Computed values

| formula | space group | system | theory | result | expt. |
|---|---|---|---|---|---|
| layered LiCoO2 | R-3m | - | r²SCAN+rVV10 | magnetic moment 0.0 Bohr magnetons per atom | - |
| KTa2Nb2O6 | P4/mmm | - | r2SCAN | volume per atom 13 Å3/atom | - |
| LiMgF3 | R-3 | - | PBEsol | volume per atom 10 Å3/atom | - |
| PaAs | Fm-3m | - | PBEsol | λ⟨ω²⟩ 15 meV²; logarithmically averaged phonon energy ħω_log 11.3 meV | - |
| SbOCl | P2₁/m | - | HSE06+D3 | ΔE_f -1.2 eV atom⁻¹ | SbOCl (monoclinic, P21/c): formation enthalpy -374 kJ/mol |
| Ti₃N₃IF₂ | Pmmm | - | r2SCAN | width of the hyperbolic energy window 0.93 eV; C* 9; lightness L* 64; a* value 7; CIELAB b* 5; minimum plasma energy over polarizations 0.05 eV | - |
| Sm₃(BO₃)S₃ | P1̄ | - | r²SCAN+rVV10 | volume per atom 17 Å3/atom | - |
| BaTeO₃ | R3m | - | r2SCAN | volume per atom 19 Å3/atom | BaTeO3 (P21/m): volume 18.76 Å³/atom (diffraction) |
| huntite-type YSc₃(BO₃)₄ | - | gap: G0W0 | the Bethe-Salpeter equation (on r²SCAN's bands, from G0W0's gap) | calculated optical gap (first bright exciton, based on the G₀W₀ band gap) 6.88 eV | - |
| BaIn₂Te₄ | I422 | - | r2SCAN | volume per atom 39 Å3/atom | - |
| chalcopyrite-type ZnSiP₂ | - | - | HSE06 | calculated band-gap energy 2.0 eV | band gap 2.13 eV (chalcopyrite, 300 K, pseudodirect, undoped) |
| NaNbO3 | Pmc21 | - | r²SCAN+rVV10 | ΔE_f -2.8 eV atom⁻¹ | NaNbO3 (Pbcm): formation enthalpy -2.7277 eV/atom (298 K) |
| AsPO₄ | P2₁ | - | r2SCAN | magnetic moment 0.0 Bohr magnetons per atom | - |
| SrCd7P | I4mm | - | r2SCAN | ΔE_f -0.2 eV atom⁻¹ | - |
| CuS | Cm | - | r2SCAN | magnetic moment 0.0 Bohr magnetons per atom | - |
| CdSnSBr₂ | Cmcm | - | an independent-particle absorption spectrum (r²SCAN+rVV10, shifted to HSE06's gap) | birefringence at 589 nm 0.086; real refractive index (589 nm) 2.54; calculated offset of the absorption edge above E_g 0.24 eV | - |
| Ti2NH2 | P-3m1 | - | r2SCAN | phonon-limited resistivity along the most conductive direction at 300 K 12.97 μΩ cm; maximum-to-minimum directional resistivity ratio 1.14; r2SCAN electron-phonon resistivity at 77 K in the Ziman approximation 0.76 μΩ cm; r2SCAN phonon-limited TCR at 300 K 0.471 % per K; electron transport lifetime τ_tr at 300 K (Drude model, r2SCAN) 10.8 fs; ħω_p (r²SCAN) 5.79 eV | - |
| Na₂Mo₂O₇ | P2₁ | - | r²SCAN+rVV10 | magnetic moment 0.0 Bohr magnetons per atom | - |
| K4CaZnSe4 | I222 | - | r2SCAN | volume per atom 32 Å3/atom | - |
| HfHg | P4/nmm | - | linear response in PBEsol | electron-phonon interaction constant λ 0.81 | - |
| ZrPtSi | F4̄3m | - | PBEsol, fully quasi-harmonic | direction-averaged CLTE (PBEsol, full QHA, T = 300 K) 6.6 10⁻⁶/K | - |
| Hf2V3Os | P63/mmc | - | r2SCAN | ΔE_f -0.4 eV atom⁻¹ | - |
| YTl₃O | P4/nmm | - | r²SCAN+rVV10 | spin polarization of the current (negative for minority spin) 0.0 %; RMS Fermi velocity v_F,rms 7.35 10⁵ m/s; lowest plasma frequency ω_p along any direction 1.39 eV; ρ_0λ 19.1 10⁻¹⁶ Ω m²; (ρλ)_min (best transport axis) 13.3 10⁻¹⁶ Ω m²; ρλ along the worst axis 161.4 10⁻¹⁶ Ω m² | - |
| Sr₂GaTaO₆ | I4/m | - | r2SCAN | ΔE_f -3.1 eV atom⁻¹ | - |
| Pr3NbSb5 | P63/mcm | - | r²SCAN+rVV10, from the Fermi surface | average plasma frequency 2.89 eV | - |
| wulfenite (PbMoO₄) | - | - | G₀W₀@r²SCAN (with r²SCAN's spin-orbit coupling added) | calculated lowest direct G₀W₀ quasiparticle gap including SOC 4.37 eV; smallest vertical gap minus band gap by single-shot GW including spin-orbit effects 0.12 eV | - |
| PtAu₃Si | Cm | - | r2SCAN | volume per atom 18 Å3/atom | - |
| MoO₃·H₂O | C2 | - | PBEsol | ΔE_f -1.6 eV atom⁻¹ | H2MoO4 (white, P-1): formation enthalpy -250 kcal/mol (298 K) |
| CuHgSeBr | Pmma | - | HSE06 | calculated band-gap energy 1.8 eV | - |
| Sr₈Al₁₂O₂₁Te₂ | P1 | - | an independent-particle absorption spectrum (r²SCAN, shifted to HSE06's gap) | birefringence at 589 nm 0.356; real refractive index (589 nm) 2.02; calculated offset of the absorption edge above E_g 0.02 eV | - |
| Au₃TaTe₄ | I4̄2m | - | HSE06 | calculated E_g^dir 0.52 eV | - |
| bixbyite-type Cr₂O₃ | - | - | HSE06 | calculated band-gap energy 3.7 eV | Cr2O3 (eskolaite, R-3c): band gap 3.5 eV |